First-principles data

HSE06 hybrid DFT predicts that monoclinic AgPS3 [No. 12] has a computed band gap of 2.3 eV.
r2SCAN meta-GGA predicts that a (101) slab of monoclinic Ti2Y3N4 [No. 12] has a work function of 2.9 eV.
r2SCAN meta-GGA predicts that cubic NbHfSrBaO6 [No. 216] has a volume of 14 Å³/atom.
rev-vdW-DF2 predicts that trigonal La4Pb2I3 [No. 164] has a computed band gap of 0.0 eV.
r2SCAN meta-GGA predicts that orthorhombic VTi2C3 [No. 71] has a density of 5.22 g/cm³, an energy above competing phases of 22 meV/atom, a cohesive energy of 6.98 eV/atom and a states at Fermi level of 0.34 per eV per atom.
r2SCAN meta-GGA gives cubic MoNb3 [No. 221] a volume of 18 Å³/atom.
r2SCAN meta-GGA gives DyAgTl2 [I4/mmm] a density of 11.79 g/cm³, an energy above competing phases of 2 meV/atom and a states at Fermi level of 0.38 per eV per atom.
r2SCAN+D4 predicts that trigonal SbTe2 [No. 164] has a volume of 32 Å³/atom.
r2SCAN meta-GGA predicts that Co7Ni6 [R-3m] has a density of 8.80 g/cm³, an energy above competing phases of 162 meV/atom, a cohesive energy of 4.55 eV/atom and a states at Fermi level of 0.89 per eV per atom.
DFT (PBEsol) predicts that cubic TlTi3N [No. 221] has a shear modulus of 53 GPa and a Young's modulus of 143 GPa.
HSE06 hybrid DFT predicts that orthorhombic TlAsO2 [No. 57] has a computed band gap of 3.2 eV.
a thermal average over PBEsol's bands (fitted to HSE06's, with spin-orbit coupling) predicts that orthorhombic SnPbS3 [No. 62] has a holes' conductivity mass on HSE06's bands of 0.622 mₑ.
r2SCAN meta-GGA predicts that glaserite-type thallium molybdate has a volume of 20 Å³/atom. Measurements on it find a volume of 19.68 Å³/atom (350 K, diffraction).
r2SCAN meta-GGA gives Er2Sn2O7 [Fd-3m] a lattice thermal conductivity in its best direction at 300 K by the Boltzmann equation in r2SCAN of 3.13 W/(m K).
r2SCAN meta-GGA predicts that PrPd3Sb2 [C2/m] (remark: 4f moments left out) has a net magnetic moment of 0.0 μB/atom.
r2SCAN+rVV10 predicts that cubic BiPdNd [No. 216] has a lattice thermal conductivity along a at 300 K by the Boltzmann equation in r2SCAN of 5.25 W/(m K), a lattice thermal conductivity along b at 300 K by the Boltzmann equation in r2SCAN of 5.25 W/(m K), a lattice thermal conductivity along c at 300 K by the Boltzmann equation in r2SCAN of 5.25 W/(m K), a free path beyond which half of the heat is carried at 300 K by the Boltzmann equation in r2SCAN of 28.6 nm, a mean lattice thermal conductivity with one isotope of each element at 300 K by the Boltzmann equation in r2SCAN of 5.32 W/(m K) and a share of the heat-carrying phonons' scattering that is by four-phonon collisions at 300 K by the Boltzmann equation in r2SCAN of 8.5 %.
r2SCAN meta-GGA gives La2GeS [I41/amd] a bulk modulus of 67 GPa.
r2SCAN+U gives Mn2TaSe6 [C2/m] a shear modulus of 16 GPa and a Young's modulus of 40 GPa.
r2SCAN meta-GGA gives tetragonal In2CuSe4 [No. 82] a computed band gap of 0.0 eV.
r2SCAN meta-GGA gives rhombohedral Cu2NiSc [No. 166] a net magnetic moment of 0.0 μB/atom.
strained cells' levels (r2SCAN, without spin-orbit coupling) predicts that columbite-type zinc metavanadate has an electrons' deformation potential of 0.8 eV.
r2SCAN+rVV10 gives the (0001) surface of CsScW2O8 [P-3m1] (remark: may be polar) a surface energy of 0.8 J/m2.
r2SCAN meta-GGA gives Ge2ON2 [Cmc21] a volume of 14 Å³/atom. As measured, it has a volume of 13.68 Å³/atom (diffraction).
r2SCAN meta-GGA gives a (210) slab of cubic CdMg3Se4 [No. 215] a surface energy of 0.7 J/m2.
r2SCAN meta-GGA predicts that monoclinic TaGaSrO5 [No. 15] has a Young's modulus of 135 GPa.
r2SCAN+rVV10 predicts that AuAsS [Pca21] has a formation energy of -0.1 eV/atom.
r2SCAN meta-GGA predicts that rhombohedral InAsO3 [No. 160] has a bulk modulus of 89 GPa.
Boltzmann equation in r2SCAN, with Al's mass set to 204.4 predicts that zinc-blende aluminum phosphide (temperature: 300, mass of: Al, mass: 204.4) has a mean lattice thermal conductivity at 300 K by the Boltzmann equation in r2SCAN, with one element's mass changed of 121.97 W/(m K), a lattice thermal conductivity in its best direction at 300 K by the Boltzmann equation in r2SCAN, with one element's mass changed of 121.97 W/(m K), a lattice thermal conductivity in its worst direction at 300 K by the Boltzmann equation in r2SCAN, with one element's mass changed of 121.97 W/(m K), a ratio of the best direction's lattice thermal conductivity to the worst's at 300 K by the Boltzmann equation in r2SCAN, with one element's mass changed of 1.00, a mean lattice thermal conductivity with one isotope of each element at 300 K by the Boltzmann equation in r2SCAN, with one element's mass changed of 121.97 W/(m K) and a mean width of the phonons, as a share of their frequency, at 300 K by the Boltzmann equation in r2SCAN, with one element's mass changed of 0.10 %.
r2SCAN meta-GGA predicts that hexagonal Mo2Tl3LiO8 [No. 186] has a density of 6.33 g/cm³, an energy above competing phases of -5 meV/atom and a cohesive energy of 4.83 eV/atom.
HSE06 hybrid DFT predicts that Cd4Ta2O9 [P-3c1] has a computed least direct gap of 3.94 eV, a density of 8.11 g/cm³ and an energy above competing phases of -2 meV/atom.
r2SCAN meta-GGA gives LiNi4O5 [I4/m] a ratio of the second-greatest to the greatest of the three principal plasma energies of 0.14, a share of sunlight that a flat surface absorbs of 65 %, a transmittance of daylight through a film 10 nm thick of 69 %, a plasmonic quality −ε1/ε2 at 633 nm of 0.00, a reflectance at 633 nm of 16 % and a mean ε2 of the transitions between bands from 800 to 2500 nm of 7.4.
r2SCAN meta-GGA predicts that antiperovskite Ca3GeN has a density of 3.12 g/cm³, an energy above competing phases of -2 meV/atom, a cohesive energy of 3.85 eV/atom and a states at Fermi level of 0.59 per eV per atom.